Calculated properties

Q: What does vdW-DF2 give for CaAgRhH₆ in #216 (+0.75% uniaxial strain parallel to [001])?
A: The strain energy is 0.066 meV atom⁻¹ and the uniaxial stress (+ tensile, − compressive) is 0.430 GPa.

Task: estimate the DFT (r2SCAN) result for NiZrO3 in R-3.
Answer: highest Gamma-point phonon wavenumber of the calculated cell 660.5 cm⁻¹ and highest spin moment of any atom 1.687 μ_B

Task: estimate the DFT (r2SCAN) result for Zr₄IrCu in #65.
Answer: frequency of the lowest Γ-point optical mode (negative values denote imaginary frequencies) 65.24 cm⁻¹

Task: estimate the hybrid DFT (HSE06) result for α-diplatinum silicide (+1% uniaxial strain parallel to [001]).
Answer: computed band-gap energy 0.0 eV

Q: What does DFT (r2SCAN) give for MgSnF₆ (magnesium hexafluorostannate) in #225?
A: The average electron effective mass is 0.63 m0.

Q: What does DFT (r2SCAN) give for Ge₄PbC₃ in #156?
A: The frequency of the lowest Γ-point optical mode (negative values denote imaginary frequencies) is 55.20 cm⁻¹.

Task: estimate the DFT (LDA) result for GaB₂NAs₂ in #156.
Answer: mean atomic volume 13 Å³/atom

Q: What does SCAN give for SrMgSe₂ in #166 ((0001) in-plane biaxial strain of +1%)?
A: The computed Eg^dir is 2.892 eV.

Q: What does DFT (PBEsol) give for HfTe₄ in #124?
A: The single-crystal elastic constant C33 is 55.52 GPa, the single-crystal elastic constant C44 is 17.39 GPa, the ν (Hill average) is 0.178, the longitudinal wave velocity of the polycrystalline aggregate is 2.859 km s⁻¹, the aggregate shear-wave velocity VS is 1.790 km s⁻¹ and the Debye temperature from elastic constants is 188.9 K.

Q: What does DFT (PBEsol) give for K₃BAs₂ in #15?
A: The mean atomic volume is 30 Å³/atom.

Task: estimate the optB88-vdW result for 8H-silicon carbide in #186.
Answer: mean atomic volume 11 Å³/atom
Experiment gives SiC (P63mc) a volume of 10.34 Å³/atom (8-layer polytype, diffraction).

Q: What does DFT (PBEsol) give for Mg₂ZnO₃ in #71 (+1.6% uniaxial strain parallel to [001])?
A: The mean atomic volume is 10 Å³/atom.